* BaTe (space group Cmcm): r2SCAN atomic volume 41.1 A^3/atom; vs experiment: BaTe (Fm-3m): volume 42.62 Å³/atom (diffraction)
* Si2S5 (space group P1, triclinic): r²SCAN+rVV10 atomic volume 25.1 A^3/atom
* Ni2Si3P (space group Pn-3m, cubic): r2SCAN atomic volume 13.2 A^3/atom
* NbGeAs (space group P4/nmm, tetragonal): r2SCAN atomic volume 17.0 A^3/atom